Computed values

AgNiF4 (space group Cmmm) by DFT (PBEsol) => calculated density 5.266 g/cm^3, mean nearest-neighbour distance 1.953 Å, a 7.104 Å, lattice parameter b 7.116 Å, c lattice constant 3.026 Å, ⟨d⟩ from the Ni site to its 6 NNs 1.920 Å
ordered Sr0.5Ca0.5F2 (space group P4/mmm) by DD-RSH-CAM => computed direct gap Eg,dir 13.11 eV
Ga4Pb4GeS12 (space group P-42_1c), biaxial ε∥ = +1.2%, (001) plane by DFT (PBEsol) => volume 23.3 Å^3/atom [expt.: unstrained Ga4Pb4GeS12 (P-421c): volume 23.43 Å³/atom (293 K, diffraction)]
InFe2Hf (space group P4/mmm) by DFT (LDA) => K0 188 GPa
Cs5AuO2Te (space group P4/mmm), +0.75% uniaxial strain along [001] by hybrid DFT (HSE06) => volume 39.5 Å^3/atom
PdZr3Si3 (space group C2/m) by PET-OMAD-S (machine-learned potential) => volume 16.9 Å^3/atom
InRuCaBaO6 (space group F-43m), at the lattice parameters of BaCaRuAlO6 by hybrid DFT (HSE06) => computed band gap 2.25 eV
Rb2GeBr3Cl2I (space group Cm), Cm atomic arrangement with 60% mixed pairs by DFT (PBEsol) => volume 31.9 Å^3/atom
Zn3Cd3S2Se4 (space group Cm) by Stillinger-Weber (force field) (remark: without LO-TO splitting) => maximum zone-center phonon frequency (no LO-TO splitting) 413 cm⁻¹
CuNi2Ca2 (space group Immm) by DFT (LDA) => DOS near EF (about ±0.2 eV) 0.483 states/eV per atom
hcp elemental tantalum by TPSS => DOS near EF (about ±0.2 eV) 1.279 states/eV per atom, avg. Fermi velocity vF 4.851 10⁵ m/s
diamond cubic Si (space group Fd-3m) by DFT (LDA) => volume 19.9 Å^3/atom [expt.: volume 20.02 Å³/atom (diffraction)]